AuB16Bi8O48Sc7 in P-1, No. 2; r²SCANh; mean atomic volume: 11.4 Å3/atom
anti-Th3P4-type La4Sb3; r²SCAN+rVV10; mean atomic volume: 32.4 Å3/atom [experiment: volume 31.89 Å³/atom (diffraction)]
La4Y8Ni8Cu4Si20SeS3 in Fmm2; r2SCAN; mean atomic volume: 17.2 Å3/atom
GaLi3N2 in Ia-3, No. 206; r2SCAN; mean atomic volume: 9.1 Å3/atom [experiment: volume 9.20 Å³/atom (diffraction)]
Ba3Ge8O27Si4 in C2, No. 5; HSE06; mean atomic volume: 12.8 Å3/atom
Si4TcV in P2_1/m, No. 11; r2SCAN; mean atomic volume: 13.3 Å3/atom
Cd2Zn in P-3m1, No. 164; r²SCAN+rVV10; mean atomic volume: 19.1 Å3/atom
Ni5Be2Bi in P4/nmm; r2SCAN; mean atomic volume: 12.5 Å3/atom
Ta4Pd in I4/mmm; r2SCAN; mean atomic volume: 17.4 Å3/atom
FNSn in P-3m1, No. 164; vdW-DF-cx; mean atomic volume: 16.5 Å3/atom
Ca4Cu3Ga in Pm, No. 6; r2SCAN; mean atomic volume: 27.5 Å3/atom
Ba2O8Th3 in P-1, No. 2; HSE06; mean atomic volume: 18.8 Å3/atom
CuHgPd6RhRuSc10 in P4mm, No. 99; r2SCAN; mean atomic volume: 17.8 Å3/atom
AgGe22MgO46 in P-1, No. 2; r2SCAN; mean atomic volume: 9.8 Å3/atom
O7Sr2Ta2 in Cmcm, No. 63; HSE06; mean atomic volume: 14.0 Å3/atom [experiment: O7Sr2Ta2 (Cmc21): volume 13.84 Å³/atom (diffraction)]
GdGa18B5N24 in P1; r2SCAN; mean atomic volume: 10.7 Å3/atom
Ca2LaO7Ru2 in Cmc2_1, No. 36; r²SCAN+rVV10; mean atomic volume: 12.5 Å3/atom
Ge20Hg3Si3 in Pm-3n, No. 223; r2SCAN; mean atomic volume: 22.6 Å3/atom
VReSi4 in C2/m; r2SCAN; mean atomic volume: 12.6 Å3/atom
La3ScSe in P4/nmm, No. 129, no spin; r²SCAN+rVV10; mean atomic volume: 32.0 Å3/atom
alpha-HfIN; optB86b-vdW; mean atomic volume: 23.8 Å3/atom
LiCuZnGeS4 in Pc; HSE06; mean atomic volume: 19.6 Å3/atom
Hf3Pb2Ru2 in I4/mmm, No. 139; r2SCAN; mean atomic volume: 21.3 Å3/atom
GeLi2O4Sr in P3_121, No. 152; r2SCAN; mean atomic volume: 11.9 Å3/atom